{"formula": "CuTi", "sg": "P6̄m2", "xc": "r²SCAN", "volume per atom [Å³ per atom]": 14.2, "experiment": "CuTi (P4/mmm): volume 14.08 Å³/atom (diffraction)"}